Calculations on AlVO4 (aluminum vanadate) in F-43m with LDA+U yield a V/N of 20.9 Å³/atom.
When PtTi3 (Pm-3n) is measured, the volume is 15.91 Å³/atom (diffraction). With optB86b-vdW, we obtain for A15 PtTi3 a V/N of 15.7 Å³/atom.